H₂IBrO₂ (space group P1)
functional: r2SCAN+D4
lowest optical phonon frequency at Γ: 59 1/cm
ω_max(Γ) with LO–TO splitting: 3628 1/cm

CsYO₂ (space group P6₃/mmc)
functional: HSE06
magnetic moment per atom: 0.00 μB/atom

MnCu₄In (space group F4̄3m)
functional: r2SCAN
maximum local magnetic moment: 4.21 μ_B
saturation magnetic polarisation Js: 0.59 T
modulus of the electron spin polarization P(EF): 30 %
magnetic energy difference ΔE = E_other − EFM (lowest-energy other order): 68.1 meV per magnetic atom
experiment: MnCu4In (P63mc): ordered moment = 4.5 μB (for Mn, at 22 K, by neutron diffraction)

Pd2ClF3 (space group Pmn21)
functional: r2SCANh
theoretical lowest direct bandgap: 2.19 eV
density: 5.47 g/cm3

NiCo2FeSe4 (space group I-4)
functional: r2SCAN
density: 5.50 g/cm3
energy above the convex hull of competing phases: 78 meV atom⁻¹
cohesive energy (E_coh): 3.89 eV atom⁻¹
electronic density of states at the Fermi level N(EF): 0.46 per eV per atom

Ca₁₂Mg₂Cu₅ (space group Imm2)
functional: r2SCAN
heat of formation: -0.02 eV atom⁻¹

hafnium(IV) oxide (HfO₂) (space group P4/nmm)
functional: HSE06
heat of formation: -3.39 eV atom⁻¹
experiment: HfO2 (phase not stated): formation enthalpy = -1145.5 kJ/mol

GaNbO4 (space group P2/c)
functional: PBEsol, fully quasi-harmonic
mean linear thermal expansion coefficient at room temperature (full QHA, PBEsol): 5.8 ×10⁻⁶ K⁻¹